First-principles data

crystal & space group & case & theory & result & measured \\
\hline
Al$_4$P$_3$As & No. 121 & - & r²SCAN & transverse wave speed c$_T$ in a polycrystalline solid 4.304 km/s; Debye temperature derived from elastic moduli 515.8 K & - \\
Mn$_2$Fe$_3$Ni$_7$ & No. 69 & (001)-plane biaxial strain: +0.5% & r²SCAN & magnetization M 1.71 μB/atom & - \\
HfPN$_3$ & No. 38 & - & PBEsol & lowest q = 0 optical phonon frequency ν$_{opt}$ (minus sign if imaginary) 74.17 1/cm & - \\
Fe$_2$CoNi & No. 123 & (100)-plane biaxial strain: -1% & TPSS & magnetization M 1.95 μB/atom & - \\
Sr$_2$ZrTiO$_6$ & No. 87 & - & MACE-MPA-0 (machine-learned potential) & ΔE$_f$ -3.33 eV per atom & - \\
NbP & No. 109 & (001) in-plane biaxial strain of +2%, no out-of-plane cell relaxation & PBEsol & E(ε) − E(0) 18.55 meV per atom; direction-averaged in-plane stress σ$_{ip}$ (positive for tension) 9.505 GPa & - \\
wurtzite LiI & - & (0001)-plane biaxial strain: -2.25% & HSE03 & calculated band gap 5.26 eV & LiI (P63mc): optical gap 6.12 eV (film, exciton spectrum) \\
Ga4Al3Sb7 & R3m & - & LDA & volume 28.0 Å3/atom & - \\